Computed values

K2LiScBr6 [I4/m] | r2SCAN meta-GGA | average ε∞: 3.241 | isotropically averaged refractive index n(λ → ∞): 1.800 | birefringence Δn (ne − no): -0.006
AlSiTe3 [P-31m] | rVV10 | frequency of the lowest Γ-point optical mode (negative values denote imaginary frequencies): 58.92 1/cm
Mg3Zn2Se5 [I-4m2, tetragonal], [110] axis strained uniaxially by +2% | GGA-PBEsol | energy difference ΔE with respect to the unstrained lattice: 0.994 meV atom⁻¹ | uniaxial stress (tension positive): 0.670 GPa
Sr2SCl2 [R-3m, rhombohedral] | r2SCAN+D3(BJ) | frequency of the lowest Γ-point optical mode (negative values denote imaginary frequencies): 70.74 1/cm
scandium monotelluride [P6_3/mmc, hexagonal], pressure: 3 GPa | MS2 | atomic volume: 24.0 Å³/atom; vs experiment: ScTe (P63/mmc) at ambient pressure: volume = 24.71 Å³/atom (293 K, diffraction)
LaPd2Sn2 [C2/m] | r2SCAN meta-GGA | crystallographic density Dx: 8.462 g/cm³ | average nearest-neighbour interatomic distance: 2.777 Å | lattice parameter a: 11.31 Å | cell length b: 4.641 Å | lattice parameter c: 4.748 Å | β angle of the conventional unit cell: 111.9 degrees
Fr2AsOCl3F2 [Cm, monoclinic] | r2SCAN meta-GGA | crystallographic density Dx: 4.519 g/cm³ | average nearest-neighbour interatomic distance: 2.331 Å | lattice parameter a: 9.912 Å | lattice parameter c: 7.282 Å | β angle of the conventional unit cell: 132.7 degrees | mean shortest distance from Cl to any other atom: 2.351 Å
In3Ga2PAs4 [Imm2, orthorhombic] | DFT-LDA (remark: doubtful: it includes the strain energy of another functional's geometry) | formation energy: -0.23 eV atom⁻¹
Mg2NbAg3 [P4/mmm, tetragonal] | r2SCAN meta-GGA | crystallographic density Dx: 7.280 g/cm³ | average nearest-neighbour interatomic distance: 2.877 Å | lattice parameter a: 2.993 Å | lattice parameter c: 11.84 Å | mean bond length between the Ag site and its 12 nearest neighbours: 2.927 Å
CsRb4I5 [Immm, orthorhombic] | HSE12s | bulk modulus B: 10 GPa
Ba2IrCu [R3m, rhombohedral], under biaxial strain of -0.75% in the (0001) plane | HSE06 hybrid DFT | electronic DOS in a window of about ±0.2 eV centered on the Fermi energy: 0.370 states/eV per atom | energy difference ΔE with respect to the unstrained lattice: 1.218 meV atom⁻¹ | average in-plane stress (tensile positive): -0.719 GPa
RbAgPo [P4/nmm, tetragonal] | HSE06 hybrid DFT | calculated energy gap: 0.81 eV